## ZnIn2Se4 (P-42m, No. 111), (001) in-plane biaxial strain of -2%
optB88-vdW+U results
volume: 27.1 Å³ per atom
experiment: unstrained ZnIn2Se4 (I-4): volume 26.60 Å³/atom (diffraction)

## Sc4Nb4Sn3Ge (I4mm)
HSE results
calculated VBM–CBM gap: 0.00 eV

## Sn2CN4 (Aea2, No. 41), under uniaxial strain of +2.4% in the [001] direction, other dimensions fixed
MGGAC results
calculated VBM–CBM gap: 2.41 eV

## Nb2Ru (P4/mmm, No. 123)
HISS results
calculated VBM–CBM gap: 0.00 eV